Formula & Symmetry & System & Method & Calculated VBM–CBM gap [eV] & lab value \\
\hline
rhombohedral KCs$_3$H$_4$S$_4$ & R3m & - & HSE06 & 4.10 & - \\
Ruddlesden–Popper Ti$_3$Sr$_4$O$_{10}$ & - & +1% biaxial strain in the (001) plane & LC-ωPBE+SOC & 8.61 & Ti3Sr4O10 (I4/mmm): band gap = 3.39 eV (film, 49.3 nm, in the basal plane, ellipsometry and reflectivity) \\